First-principles data

Measurements on Fe3Ge (P63/mmc) find a volume of 12.21 Å³/atom (diffraction). At the r²SCAN level, Fe3Ge (Pm-3m) shows a cell volume per atom of 12.3 Å3/atom. According to the Bethe-Salpeter equation (on r²SCAN's bands), Cu2SO4 (Fddd) has a total oscillator strength per unit volume of the lowest-energy bright exciton of 0.85 per nm³, an exciton singlet–triplet splitting of 1020.0 meV, a first bright exciton's oscillator strength in its most strongly absorbed polarisation of 2.6 per nm³, a S_1 exciton binding energy (BSE) of 0.487 eV and a splitting between the lowest singlet and the lowest bright exciton of 137 meV.